First-principles data

MEAM (force field) run on Si3C2 (Cm), under uniaxial strain of -1.6% in the [010] direction (remark: doubtful: it relaxed to a cell whose proportions differ from the given one's by over 8%) finished: average volume per atom = 11 A^3/atom
PET-OMat-S (machine-learned potential) run on Te (tellurium) (Pm-3m) finished: average volume per atom = 33 A^3/atom; vs lab value: Te (P3121): volume 34.00 Å³/atom (diffraction)
PET-OMat-S (machine-learned potential) run on Zn8Se7Te (R3m), under uniaxial strain of -1.5% in the [0001] direction finished: average volume per atom = 24 A^3/atom
PET-OMAD-S (machine-learned potential) run on Al6NP3Sb2 (P3m1), pressurized to 6 GPa finished: average volume per atom = 20 A^3/atom
SevenNet-0 (machine-learned potential) run on KRbAl2Ge2O8 (P3), ε_biax = +3% in the (0001) plane finished: average volume per atom = 17 A^3/atom
DFT (PBEsol) run on Hg2SeTe (P3m1), under uniaxial strain of +1.2% in the [11-20] direction finished: average volume per atom = 32 A^3/atom
DFT (PBE) run on ZrTaCSi (R3m), pressurized to 16 GPa finished: average volume per atom = 14 A^3/atom
DFT (PBE) run on Ag2IBr (P4/nmm) finished: average volume per atom = 27 A^3/atom
AM05 run on Zn3GaN (Pm-3m) finished: average volume per atom = 14 A^3/atom
PET-MAD-S 1.6 (machine-learned potential) run on TiIrSi2 (P2_1/m), ε_biax = -1% in the (001) plane finished: average volume per atom = 14 A^3/atom
EAM (force field) run on TiMoCoAl (Pmmm) (remark: doubtful: it relaxed to a cell whose proportions differ from the given one's by over 8%) finished: average volume per atom = 16 A^3/atom
PBE+D4 run on CsTlBr3 (Pm-3m) finished: average volume per atom = 40 A^3/atom
revPBE+D3(BJ) run on AlB5P6 (P-6m2) finished: average volume per atom = 16 A^3/atom
DFT (PBE) run on Ba3SrO2Br4 (Cm) finished: average volume per atom = 32 A^3/atom
DFT (PBEsol) run on CoCuGaSb (Pmc2_1), ε_biax = -2% in the (001) plane finished: average volume per atom = 15 A^3/atom
DFT (PBEsol) run on Ta (tantalum) (Fm-3m) finished: average volume per atom = 18 A^3/atom; vs lab value: Ta (P-421m): volume 18.41 Å³/atom (diffraction)
DFT (PBE) run on InAl2Sb3 (P3m1) finished: average volume per atom = 32 A^3/atom
PBE+D3(BJ) run on Hf2SSeTe2 (P3m1), P3m1 configuration, 10% heteroatomic pairs finished: average volume per atom = 26 A^3/atom
revPBE run on NaCl (sodium chloride), under uniaxial strain of -1% in the [001] direction finished: average volume per atom = 24 A^3/atom; vs lab value: unstrained NaCl (Fm-3m): volume 22.43 Å³/atom (298 K, diffraction)
PBE+D3(BJ) run on WMo2ReS8 (Cm) finished: average volume per atom = 17 A^3/atom
MACE-MPA-0 (machine-learned potential) run on orthorhombic nickel germanide finished: average volume per atom = 14 A^3/atom; vs lab value: volume 13.40 Å³/atom (diffraction)
MACE-MPA-0 (machine-learned potential) run on MgCdGa4O8 (F-43m) finished: average volume per atom = 11 A^3/atom
DFT (PBEsol) run on Hf2Zr2TiN5 (R-3m), ε_biax = +1% in the (0001) plane finished: average volume per atom = 11 A^3/atom
MACE-MPA-0 (machine-learned potential) run on Al3B2P2As3 (R3m), ε_biax = -2% in the (11-20) plane finished: average volume per atom = 18 A^3/atom